Calculated properties

Calculations on PbFCl-type lanthanum oxychloride (-3% biaxial strain in the (001) plane) with DFT-PBE yield a lowest optical phonon frequency at Γ (imaginary shown as negative) of 112.9 cm⁻¹, an average high-frequency dielectric constant of 4.280, a n_∞ (orientational average) of 2.069 and a refractive index difference n_e − n_o of -0.071.
Calculations on tetragonal Al8NiCuMo2 [P4/mmm] (-3.6% biaxial strain in the (100) plane) with PET-MAD-S 1.6 (machine-learned potential) yield an average volume per atom of 16.6 Å³/atom.
With SevenNet-0 (machine-learned potential), we obtain for LuLaSn6 [P4/mmm] an elastic modulus C44 of 14.29 GPa.
With DFT-r2SCAN, we obtain for aluminate sodalite Al6Ca4O12S an effective mass of electrons of 0.44 m₀.
With HSE06@PBE, we obtain for cubic perovskite strontium hafnate a calculated band gap E_g of 5.52 eV. When it is measured, the band gap is 6.1 eV (cubic perovskite).
Calculations on trigonal MoSSe [P3m1] with PET-OMAD-S+D3(BJ) (machine-learned potential) yield an average volume per atom of 17.4 Å³/atom.
Calculations on cubic Zn2Mg [Fd-3m] (on the lattice of MgCu2) with SevenNet-0 (machine-learned potential) yield a lowest optical phonon frequency at Γ (imaginary shown as negative) of 80.55 cm⁻¹.
With WC, we obtain for β-silicon carbide (remark: doubtful: it includes the strain energy of another functional's geometry) an energy relative to the P63mc (form 1) phase of 0.64 meV/atom.
Calculations on tetragonal Pb3SnO4 [I4mm] (-1.2% biaxial strain in the (001) plane) with SCAN yield an effective mass of electrons of 0.32 m₀.
Calculations on monoclinic Ge3Si3N8 [C2] with DFT-PBEsol yield an effective mass of electrons of 0.37 m₀.
With PBE+D3(BJ), we obtain for monoclinic SnSiS2Se2 [P2/m] (on the lattice of SnGeS2Se2) a calculated E_g^dir of 0.748 eV.
With DFT-HSE06, we obtain for Sc5GaN6 [P-6m2] a calculated E_g^dir of 2.643 eV.
Calculations on a sheet of W2S3Se (+1% biaxial strain in its plane) with GFN1-xTB (tight binding) yield a calculated E_g^dir of 1.976 eV.
Calculations on gamma-TiAl [P4/mmm] with EAM (force field) (remark: without LO-TO splitting) yield a highest phonon wavenumber at q = 0 (without LO–TO splitting) of 411 cm⁻¹.
Calculations on SnSiO4 [C2221] (+2% biaxial strain in the (001) plane) with B3LYP yield a calculated E_g^dir of 5.078 eV.
With rVV10, we obtain for rhombohedral Ni4GeSi3 [R3] (-2.4% biaxial strain in the (0001) plane) a DOS within ~0.2 eV of E_F of 0.383 states/eV per atom.
With DFT-PBE, we obtain for CsTi2P2 [I4/mmm] a DOS within ~0.2 eV of E_F of 0.631 states/eV per atom.
With r2SCAN+D3(BJ), we obtain for demicheleite-(Br) (bismuth sulfobromide) (+1.2% uniaxial strain along [010]) a cell parameter a of 8.228 Å, a b of 4.108 Å, a unit cell dimension c of 9.780 Å, a calculated density of 6.449 g/cm3, a nearest-neighbor distance averaged over all atoms of 2.745 Å and a shortest S–neighbor distance in the first coordination shell of 2.602 Å. In the lab, BiSBr (Pnma) shows a = 8.155, b = 4.064, c = 9.86 Å (powder X-ray diffraction, on the paper's own axes). In the lab, unstrained BiSBr (Pnma) shows a density of 6.83 g/cm³ (298 K, X-ray).
Calculations on monoclinic NiPdCo2Fe2 [Cm] with EAM (force field) yield an average volume per atom of 12.0 Å³/atom.
With DFT-PBE, we obtain for PrCr2GaC [Cmcm] an average volume per atom of 15.5 Å³/atom.
Calculations on tetragonal VZrSr2O6 [P4/mmm] with DFT-PBE yield a cell parameter a of 5.670 Å, a unit cell dimension c of 4.056 Å, a calculated density of 5.265 g/cm3 and a nearest-neighbor distance averaged over all atoms of 2.138 Å.
Calculations on LiBiTe2 [R-3m] with DFT-PBE yield an effective mass of electrons of 0.16 m₀.
Calculations on rhombohedral Zn2SSe [R3m] (+0.8% uniaxial strain along [0001]) with DFT-PBEsol yield a calculated E_g^dir of 1.375 eV.
With DFT (LDA), we obtain for trigonal In6PAs5 [P3m1] (remark: doubtful: it includes the strain energy of another functional's geometry) an enthalpy of formation of -0.20 eV per atom.
Calculations on CsAlO2 [Fd-3m] with HSE06@PBE yield a calculated band gap E_g of 5.94 eV.
With PET-OMat-S (machine-learned potential), we obtain for CuPt-ordered GaInP2 [R3m] (+1.5% uniaxial strain along [0001], other dimensions held) (remark: without LO-TO splitting) a highest phonon wavenumber at q = 0 (without LO–TO splitting) of 327 cm⁻¹. As measured, unstrained GaInP2 (alloy, F-43m) has a highest zone-centre phonon of 372 cm⁻¹ (infrared transmission).
Calculations on cubic tantalum [Im-3m] (at 10 GPa) with r2SCAN+rVV10 yield an average volume per atom of 17.2 Å³/atom. As measured, Ta (Im-3m) at ambient pressure has a volume of 18.01 Å³/atom (diffraction).
Calculations on orthorhombic MoW2N3 [Amm2] with DFT-PBE yield a DOS within ~0.2 eV of E_F of 0.535 states/eV per atom.
With PET-OMat-S+D3(BJ) (machine-learned potential), we obtain for rhombohedral Sn3ZrS8 [R-3m] (+0.75% biaxial strain in the (0001) plane) an E_strain of 0.800 meV/atom and a direction-averaged in-plane stress σ_ip (positive for tension) of 0.739 GPa.
With DFT-r2SCAN, we obtain for orthorhombic barium metaplumbate (+1% uniaxial strain along [100]) an E_strain of 0.681 meV/atom and an axial stress under uniaxial loading (tensile positive) of 1.631 GPa.
With vdW-DF2, we obtain for NiTi2 [Fm-3m] an enthalpy of formation of 0.02 eV per atom. When NiTi2 (Fd-3m) is measured, the formation enthalpy is -75.9 kJ/mol (solution calorimetry in liquid Al).
With DFT-PBEsol, we obtain for rhombohedral CoPtO2 [R-3m] an in-plane ρλ product of 13.21 10⁻¹⁶ Ω m².